{"formula": "PbSrRu2O6", "sg": "Imm2", "xc": "DFT-r2SCAN", "density of states within about 0.2 eV of the Fermi level [states/eV per atom]": 0.276, "spin polarisation near the Fermi level [%]": -93.44, "largest spin moment on one atom [μB]": 1.440}
{"formula": "Ti3Mo3C2N4", "sg": "P-3m1", "xc": "DFT-PBEsol", "bulk modulus [GPa]": 311}
{"formula": "CdPb4S5", "sg": "P-6m2", "xc": "HSE06@PBE", "calculated band gap [eV]": 0.6}
{"formula": "Ti2CN", "sg": "Cm", "xc": "SCAN", "density of states within about 0.4 eV of the Fermi level [states/eV per atom]": 0.296}
{"formula": "CaZnAsF", "sg": "P-6m2", "case": "at 6 GPa", "xc": "DFT-PBEsol", "volume [Å³/atom]": 22}
{"formula": "Sr2ScTaO6", "sg": "Amm2", "xc": "DFT-PBEsol", "elastic Debye temperature [K]": 492.5}
{"formula": "HfNb2VO8", "sg": "Cmmm", "case": "-0.8% uniaxial strain along [001]", "xc": "DFT-PBEsol", "longest distance from O to its first shell of neighbours [Å]": 2.068, "mean transverse strain [%]": 0.260}
{"formula": "Cu2NiSn", "sg": "Pm", "xc": "DFT-PBEsol", "volume [Å³/atom]": 13, "observed": "Cu2NiSn (Fm-3m): volume = 13.26 Å³/atom (diffraction)"}
{"formula": "MoS2", "case": "sheet, +1.6% uniaxial strain in its plane, at right angles to a shortest lattice vector, other dimensions held", "xc": "REBO (force field)", "remark": "without LO-TO splitting", "highest zone-center phonon [cm-1]": 501}
{"formula": "TaInS2", "sg": "P-6m2", "xc": "r2SCAN+SOC", "calculated band gap [eV]": 0.0}
{"formula": "hcp Fe", "sg": "P63/mmc", "xc": "rSCAN", "remark": "not the ground state; doubtful", "calculated band gap [eV]": 0.0, "observed": "Fe (Im-3m): band gap = 0 eV (a metal, no gap)"}
{"formula": "WMoSe3Te", "case": "sheet, +0.75% uniaxial strain along a shortest lattice vector", "xc": "HSE06@PBE", "calculated smallest direct gap [eV]": 1.882}
{"formula": "HfZrTiN3", "sg": "P3m1", "case": "+1% uniaxial strain along [0001]", "xc": "DFT-PBE", "calculated band gap [eV]": 0.0}
{"formula": "TiW", "sg": "R-3m", "xc": "DFT-PBE", "remark": "doubtful: it includes the strain energy of another functional's geometry", "formation energy [eV/atom]": 0.3}
{"formula": "Cu2ZnHfS4", "sg": "I-4", "case": "+2% uniaxial strain along [110]", "xc": "DFT-PBEsol", "electron effective mass [m_e]": 0.59}
{"formula": "GeSi2N4", "sg": "Pm", "case": "-3% uniaxial strain along [001], other dimensions held", "xc": "HSE06@PBE", "calculated smallest direct gap [eV]": 5.206}